Calculated properties

Within PBE+U, CrLi2SiO5 [Pmn2_1] is found to have a highest spin magnetic moment among all atomic sites of 2.100 Bohr magnetons.
HfV$_{5}$CN$_{5}$ [P3m1] was studied in PBE, where its average DOS within approximately ±0.4 eV of the Fermi level equals 0.659 states/eV per atom.
Within PBEsol, NiAs-type ScTe [P63/mmc] (+3% biaxial strain in the (0001) plane) (remark: doubtful) is found to have a ⟨v$_{F}$⟩ of 3.455 10⁵ m/s.
Within PBEsol, Sc3C2I [P-3m1] (remark: without LO-TO splitting) is found to have a highest phonon wavenumber at q = 0 (without LO–TO splitting) of 577 cm^-1.
Within PBE, BaIrO3 [Pm-3m] is found to have an average DOS within approximately ±0.2 eV of the Fermi level of 0.880 states/eV per atom and a DOS spin polarization near E$_{F}$ of -23.37 %.
Fe$_{2}$SSe [P4/nmm] (under biaxial strain of +3% in the (001) plane, other dimensions fixed) was studied in r²SCAN+rVV10 (remark: doubtful), where its calculated E$_{g}$ equals 0.00 eV.
Within revTPSS, rhombohedral Sb (remark: doubtful) is found to have an average DOS within approximately ±0.2 eV of the Fermi level of 0.078 states/eV per atom.
Within HSE06, a nanosheet of Ga$_{2}$TeSe (+3% uniaxial strain along the shortest lattice vector) is found to have a calculated smallest valence-to-conduction band gap at the same k-point of 1.825 eV.
Within WC, vaesite (NiS$_{2}$) is found to have an average DOS within approximately ±0.4 eV of the Fermi level of 0.702 states/eV per atom.
Zr2GeSn [P3m1] was studied in revPBE, where its mean atomic volume equals 24.9 Å³/atom.
Within revTPSS, a sheet of WMoTe4 (-1.2% biaxial strain in its plane) is found to have a conduction band minimum below the vacuum level of 3.58 eV.
Within GFN1-xTB (tight binding), In$_{2}$GaN$_{3}$ [Cm] (under uniaxial strain of +2.4% in the [001] direction) is found to have a mean atomic volume of 15.8 Å³/atom.
TiSnTaS$_{6}$ [P3m1] (biaxially strained by +1% in the (0001) plane) was studied in LDA, where its calculated E$_{g}$ equals 0.00 eV.
CoNiCuIn [F-43m] was studied in RPBE, where its average DOS within approximately ±0.2 eV of the Fermi level equals 1.422 states/eV per atom, its ⟨v$_{F}$⟩ equals 2.361 10⁵ m/s, its DOS spin polarization near E$_{F}$ equals -68.96 % and its highest spin magnetic moment among all atomic sites equals 1.404 Bohr magnetons.
Within LDA, 1T-SnSSe is found to have a calculated smallest valence-to-conduction band gap at the same k-point of 1.020 eV.
Within LDA, NaAs [P2$_{1}$2$_{1}$2$_{1}$] (pressurized to 1 GPa) is found to have a conduction-band effective mass of 0.27 m0.
Within rVV10, GeScSb$_{3}$S$_{7}$ [P3m1] is found to have an elastic tensor component C$_{13}$ of 20.92 GPa, an elastic tensor component C$_{33}$ of 49.54 GPa and an elastic tensor component C$_{44}$ of 17.39 GPa.
EuSnNAs [P3m1] was studied in PW91, where its ⟨v$_{F}$⟩ equals 2.963 10⁵ m/s and its highest spin magnetic moment among all atomic sites equals 7.304 Bohr magnetons.
Within WC, BaCa2PbO [P4/mmm] (remark: without LO-TO splitting) is found to have a highest phonon wavenumber at q = 0 (without LO–TO splitting) of 306 cm^-1.
A sheet of SnSe2 (on the lattice of WSe2) was studied in PBEsol, where its average DOS within approximately ±0.4 eV of the Fermi level equals 0.605 states/eV per atom.
TaSbO$_{5}$ [Pmma] was studied in PBEsol, where its E$_{f}$ equals -2.06 eV per atom.
Within r²SCAN, CuSn$_{3}$O$_{4}$ [P4mm] (pressurized to 1.5 GPa) is found to have a calculated E$_{g}$ of 0.00 eV.
Within PBE, BeCo2Si [Fm-3m] (on the lattice of MnCo2Si) is found to have a net magnetic moment μ of 0.00 μB per atom.
Within r²SCAN, NiSi2 [Fm-3m] (-1.5% biaxial strain in the (111) plane) is found to have a mean atomic volume of 12.7 Å³/atom. As measured, unstrained NiSi2 (Fm-3m) has a volume of 13.17 Å³/atom (diffraction).